| formula | symmetry | functional | result | experimental value |
|---|---|---|---|---|
| Cs2RbLaF6 | Fm-3m | PBE | density 3.90 g/cm³; energy above competing phases 22 meV/atom; cohesive energy 4.60 eV/atom | - |
| AlB4O6N | F-43m | HSE06 | calculated band gap 8.90 eV | - |
| I<sub>2</sub>O<sub>5</sub>Pb<sub>3</sub>W | Cmcm | a Pourbaix diagram (r2SCAN, with tabulated energies of ions and oxides) | largest share of its atoms other than O and H that dissolve or leave as gas from pH 5 to 9 and from 0.6 to 1 V 67 %; volume of the solids with oxygen that it turns into where it is least stable from pH 5 to 9 and from 0.6 to 1 V, over its own 0.4; largest driving force to decompose in water from pH 5 to 9 and from 0.6 to 1 V 0.10 eV per atom | - |
| vanadium monoxide | R3m | r2SCAN+U | volume 10.1 Å³/atom | VO (Fm-3m): volume = 8.57 Å³/atom (diffraction) |